bcc V; MACE-MPA-0 (machine-learned potential); volume 13 Å³/atom; vs experiment: volume = 13.86 Å³/atom (diffraction)
trigonal I7Nb3Te (P3m1), uniaxial strain ∥ [11-20]: +0.8%; rev-vdW-DF2; volume 32 Å³/atom
orthorhombic Co4Ge2Hf2Si2Zr (Immm); HSE; volume 14 Å³/atom
rhombohedral In2S2Te (R3m); rev-vdW-DF2; volume 25 Å³/atom
LaSc4Ga5 (P4/mmm); PET-OMAD-S (machine-learned potential); volume 19 Å³/atom
tetragonal Ag2CsPS4 (I-42m); optB88-vdW; volume 25 Å³/atom
Sr2ZrIrO6 (C2/m), at 2 GPa; SevenNet-l3i5 (machine-learned potential); volume 13 Å³/atom
trigonal AgIn2NiPd2 (P3m1), +2% isotropic strain within the (11-20) plane; PET-MAD-S 1.6 (machine-learned potential); volume 17 Å³/atom
monoclinic Au2Bi2SbSn (Cm); HSE (remark: doubtful: it relaxed to a cell whose proportions differ from the given one's by over 8%); volume 28 Å³/atom
cubic O6SnSr2Ti (Fm-3m); MACE-MPA-0 (machine-learned potential); volume 13 Å³/atom
orthorhombic O8Si3Zr (Cmmm); TM; volume 9 Å³/atom
Ca2Cu (Pnma); GGA-PBEsol; volume 28 Å³/atom
monoclinic Cd5O12V4 (C2/c); r²SCAN+rVV10; volume 12 Å³/atom
orthorhombic CoIr2Y2 (Immm); GGA-PBEsol; volume 19 Å³/atom
monoclinic FeTa4Ti (C2/m); SevenNet-0 (machine-learned potential); volume 17 Å³/atom
orthorhombic CaMg2S3 (Immm); HSE; volume 19 Å³/atom